First-principles data

According to r2SCAN+rVV10, β-tin(II) selenide (-1% strain applied along the [001] axis) has a cell length a of 4.272 Å, a unit cell dimension b of 11.81 Å, a cell length c of 4.191 Å, a density ρ of 6.209 g/cc, an average nearest-neighbor distance of 2.708 Å and a shortest bond length from Se to its first coordination sphere of 2.708 Å. Measurements on unstrained SnSe (orthorhombic, Pnma) find a density of 6.18 g/cm³. At the BLYP level, Mn₄ScTi (F4̄3m) (tetrahedral magnetic structure) (remark: doubtful) shows an energy relative to the ferromagnetically initialized state of 15.53 meV per Mn atom. At the rev-vdW-DF2 level, NbS₇SeW₃ (P3m1) shows an electronic density of states near the Fermi level (within about 0.4 eV) of 0.216 states/eV per atom. At the GGA-PBEsol level, Ti5Te4 (I4/m) (-3% uniaxial strain along [110]) shows an average volume per atom of 20.4 A^3/atom. In experiments on unstrained Ti5Te4 (I4/m), the volume is 21.65 Å³/atom (diffraction). According to LDA (VWN), Ni7Cu2 (P-31m) (at 12 GPa) has a magnetization M of 0.36 Bohr magnetons per atom. According to r2SCAN meta-GGA, BaI₆SrTl₂ (R3) (+4.5% axial strain along [0001] at fixed cross-section) has a m_h* (harmonic average over directions) of 1.039 m_e, a 50th-percentile optical transition energy of 6.219 eV, a strain energy E_s of 4.478 meV per atom and a tension-positive uniaxial stress of 0.684 GPa. At the r2SCAN meta-GGA level, C₂InNb₄Sn (P6̄m2) shows a K_0 of 165 GPa. According to AM05, CdSSnTe (I4̄m2) has an average volume per atom of 25.6 A^3/atom. At the r2SCAN meta-GGA level, Ir₅Ni₂Pt₃ (Cm) (Cm-ordered, unlike-pair fraction 50%) shows an electronic density of states near the Fermi level (within about 0.2 eV) of 1.181 states/eV per atom and a ΔE relative to the Cm ordered structure (52% unlike pairs) of 14.64 meV per atom. At the r2SCAN meta-GGA level, NiP (Cmcm) shows an electronic density of states near the Fermi level (within about 0.4 eV) of 0.407 states/eV per atom. According to M06-HF, monoclinic BiO₃Sr has a computed direct band gap of 7.686 eV and a 50th-percentile optical transition energy of 12.99 eV. According to r2SCAN+D3(BJ), C₂N₂Te₃ (Pnma) (biaxial ε_∥ = +1.2%, (100) plane) has an average volume per atom of 25.9 A^3/atom. According to vdW-DF-C09, Au₂In₄Pd (R3̄m) has an E_f of -0.21 eV atom⁻¹. At the MS0 level, Cd2Be3Te5 (I-4m2) shows a conduction-band effective mass of 0.70 m_e. According to AM05, Ba2Fe13O22 (Cmce) (remark: doubtful: it includes the strain energy of another functional's geometry) has an E_f of -1.38 eV atom⁻¹. At the GW (G0W0@HSE06) level, cotunnite hafnium dioxide (Pnma) (+2% axial strain along [010] at fixed cross-section) shows a computed VBM–CBM gap of 5.40 eV. In experiments on unstrained HfO2 (phase not stated), the band gap is 5.6 eV. According to GGA-PBEsol, AuCr₂Ni (P4/mmm) has an average volume per atom of 12.8 A^3/atom. At the TPSSh level, Ag₂HfRb₂S₄ (C222) shows a computed VBM–CBM gap of 2.64 eV. According to rev-vdW-DF2, GeSeSnTe (P6₃mc) (remark: doubtful: the gap is so narrow that the bands may be inverted) has a conduction-band effective mass of 0.29 m_e. According to GGA-PBEsol, CrB-type YGe (Cmcm) has a polycrystalline transverse sound velocity of 3.112 km/s and a θ_D from elastic constants of 365.9 K. According to PET-MAD-S 1.6 (machine-learned potential), Mg3Cd2ZnSe6 (P-4m2) has a Hill shear modulus of 19.06 GPa, a VRH Young's modulus of 50.69 GPa, a c11 of 80.62 GPa, a c12 of 25.96 GPa, a c13 of 42.04 GPa and a c33 of 65.61 GPa. At the r2SCAN meta-GGA level, Ag₂CdS₄Sn (Ama2) shows an E_f of -0.45 eV atom⁻¹. In the lab, Ag2CdS4Sn (phase not stated) shows a formation enthalpy of -383.3 kJ/mol (298 K). According to r2SCAN meta-GGA, Ag₄Ba₃CaF₄Se₂Te₂ (I4mm) has an E_f of -2.20 eV atom⁻¹. According to r2SCAN meta-GGA, Pb₈S₅Se₃ (C2/m) (C2/m-ordered, unlike-pair fraction 38%) has a ΔE relative to the Cm ordered structure (42% unlike pairs) of -0.757 meV per atom. According to r2SCAN meta-GGA, TiGe2 (I4/mmm) has an average volume per atom of 16.0 A^3/atom. Experimentally, TiGe2 (Fddd) has a volume of 15.97 Å³/atom (diffraction). According to r2SCAN meta-GGA, Ir₃Nb₄Rh (Pmmm) has a cell length a of 3.863 Å, a unit cell dimension b of 4.049 Å, a cell length c of 8.072 Å, a density ρ of 13.82 g/cc and an average nearest-neighbor distance of 2.789 Å. According to PET-OMat-S (machine-learned potential), IrPt₅TaW (Amm2) (same cell size and shape as TaWIrCo₅) has a K_0 of 803 GPa. According to r2SCAN meta-GGA, InGaAl5P7 (R3m) (+1% biaxial strain in the (0001) plane) has a m_h* (harmonic average over directions) of 0.410 m_e, a strain energy E_s of 2.491 meV per atom and an average of the two in-plane principal stresses (tension taken as positive) of 1.855 GPa. At the r2SCAN-L level, Fe₈MgV₃ (R3m) (remark: doubtful) shows an electronic density of states near the Fermi level (within about 0.4 eV) of 1.010 states/eV per atom, a spin polarization near the Fermi level of -0.26 % and a highest spin moment of any atom of 2.181 Bohr magnetons. According to GGA-PBEsol, Ca₂PdZn₂ (Immm) has an electronic density of states near the Fermi level (within about 0.2 eV) of 0.579 states/eV per atom. According to vdW-DF-cx, C24H28N2O4 (C2/c) (at 1 GPa) has a computed VBM–CBM gap of 1.59 eV. At the GGA-PBEsol level, BiCo₂O₈Sb (Immm) shows an average volume per atom of 10.7 A^3/atom.